We ran r²SCAN on Br substituting for F (site 1 of 2) in AgBF4 (space group Cmcm) (1 in 24) and found that its calculated largest energy gap near the Fermi level is 3.196 eV and its calculated HOMO-LUMO energy gap ΔE_HL is 3.196 eV.

When M-type GdTaO4 (space group C2/c) is calculated with RS-DDH, the calculated largest energy gap near the Fermi level is 5.938 eV, the calculated HOMO-LUMO energy gap ΔE_HL is 5.938 eV and the maximum local spin moment is 6.935 Bohr magnetons.

When a neutral Pb vacancy (site 2 of 2) in Pb3CdSn2S6 (space group P-1) (36-atom cell) is calculated with HSE06, the calculated largest energy gap near the Fermi level is 0.649 eV and the calculated HOMO-LUMO energy gap ΔE_HL is 0.649 eV.

We ran HSE06 on BaGe7P12 (space group R-3) and found that its calculated largest energy gap near the Fermi level is 1.668 eV and its calculated HOMO-LUMO energy gap ΔE_HL is 1.668 eV. In the lab, it shows a band gap of 1.6 eV (powder, diffuse reflectance).

We ran HSE06 on Li substituting for Zn in ZnTa2N4 (space group I41/amd) (1 in 4) and found that its calculated largest energy gap near the Fermi level is 0.994 eV and its calculated HOMO-LUMO energy gap ΔE_HL is 0.000 eV.

We ran HISS on Ag2In2S3Te (space group C2) and found that its calculated largest energy gap near the Fermi level is 1.768 eV and its calculated HOMO-LUMO energy gap ΔE_HL is 1.768 eV.

When Al4NP3 (space group R3m) is calculated with LDA, the calculated largest energy gap near the Fermi level is 0.379 eV and the calculated HOMO-LUMO energy gap ΔE_HL is 0.379 eV.

We ran SOGGA11 on Be substituting for Ga (site 8 of 8) in Ga2AsSb (space group Cm) (1 in 24) and found that its calculated largest energy gap near the Fermi level is 0.308 eV and its calculated HOMO-LUMO energy gap ΔE_HL is 0.000 eV. Measurements on undoped GaAs0.5Sb0.5 (alloy, F-43m) find a band gap of 0.81 eV.

We ran HSE06 on a neutral Al-on-Ga antisite (site 2 of 3) in Ga3Al3PSb5 (space group Pmm2) (24-atom cell) and found that its calculated largest energy gap near the Fermi level is 1.067 eV and its calculated HOMO-LUMO energy gap ΔE_HL is 1.067 eV.

We ran r²SCAN on a neutral Ba vacancy in Ba2In2O5 (space group Pmm2) (36-atom cell) (remark: doubtful: the moment doesn't fit the electron count, so bands are partly filled on this k-mesh) and found that its calculated largest energy gap near the Fermi level is 1.222 eV and its calculated HOMO-LUMO energy gap ΔE_HL is 0.000 eV. Measurements on Ba2In2O5 (Ima2) find an optical gap of 2.94 eV (at an unstated temperature, by diffuse reflectance spectroscopy, on a polycrystal).

We ran r²SCAN on a Zn atom occupying a Ga lattice site (ZnGa) in In2GaN3 (space group Cc) (1 in 6) and found that its calculated largest energy gap near the Fermi level is 0.516 eV and its calculated HOMO-LUMO energy gap ΔE_HL is 0.000 eV.

When Ca4Al6O13 (space group I-43m) is calculated with DD-r2SCANH, the calculated largest energy gap near the Fermi level is 7.656 eV and the calculated HOMO-LUMO energy gap ΔE_HL is 7.656 eV.

We ran r2SCAN+SOC on TlBC4N4 (space group C2/c) and found that its calculated largest energy gap near the Fermi level is 5.140 eV and its calculated HOMO-LUMO energy gap ΔE_HL is 5.140 eV.

When Sn2Mo2S5Se3 (space group Cm) is calculated with r2SCAN+D3(BJ), the calculated largest energy gap near the Fermi level is 0.333 eV and the calculated HOMO-LUMO energy gap ΔE_HL is 0.333 eV.

When Si substituting for Ga (site 5 of 5) in ScGa5Al2N8 (space group Cm) (1 in 10) is calculated with HSE06, the calculated largest energy gap near the Fermi level is 3.440 eV and the calculated HOMO-LUMO energy gap ΔE_HL is 0.000 eV.

When a neutral Ge-on-Si antisite defect (GeSi) (site 5 of 14) in ordered Ge0.125Si0.875 (space group P1) (32-atom cell) is calculated with HSE06, the calculated largest energy gap near the Fermi level is 1.119 eV and the calculated HOMO-LUMO energy gap ΔE_HL is 1.119 eV.

We ran MS-PBEl on a P atom occupying a S lattice site (PS) (2-fold site) in PtGeS2Se (space group C2/m) (8.33% P) and found that its calculated largest energy gap near the Fermi level is 0.498 eV and its calculated HOMO-LUMO energy gap ΔE_HL is 0.498 eV.

When S substituting for O in FeC6N6H8O2 (space group C2/m) (1 in 4) is calculated with HISS (remark: doubtful), the calculated largest energy gap near the Fermi level is 4.474 eV.

When As substituting for Sb (site 1 of 3) in BiSb3S6 (space group P21/m) (16.7% As) is calculated with HSEsol, the calculated largest energy gap near the Fermi level is 1.208 eV and the calculated HOMO-LUMO energy gap ΔE_HL is 1.208 eV.

When a Sc atom occupying an As lattice site (ScAs) (6-fold site) in As2Se3 (space group C2/m) (1 in 12) is calculated with DD-RSH-CAM, the calculated largest energy gap near the Fermi level is 1.114 eV and the calculated HOMO-LUMO energy gap ΔE_HL is 1.114 eV. Experimentally, undoped As2Se3 (amorphous) has an optical gap of 1.76 eV (Tauc plot).

We ran GW (G0W0 from r2SCAN) on Y substituting for Sr (15-fold site) in Sr2GeO4 (space group Ama2) (1 in 8) and found that its calculated largest energy gap near the Fermi level is 2.446 eV and its calculated HOMO-LUMO energy gap ΔE_HL is 2.168 eV.

We ran PBEsol on Ga5Al2P3As4 (space group P1) and found that its calculated largest energy gap near the Fermi level is 1.286 eV and its calculated HOMO-LUMO energy gap ΔE_HL is 1.286 eV.

We ran PBEsol on Cr substituting for Cu (site 1 of 2) in monoclinic Cu2SiS3 (space group Cc) (8.33% Cr) and found that its calculated largest energy gap near the Fermi level is 0.393 eV and its calculated HOMO-LUMO energy gap ΔE_HL is 0.393 eV. As measured, undoped Cu2SiS3 (Cc) has a band gap of 2.56 eV (powder).

We ran HSE06 on a neutral Te vacancy (VTe) in Rb2NaLiTe2 (space group P-4m2) (24-atom cell) and found that its calculated largest energy gap near the Fermi level is 1.619 eV and its calculated HOMO-LUMO energy gap ΔE_HL is 1.053 eV.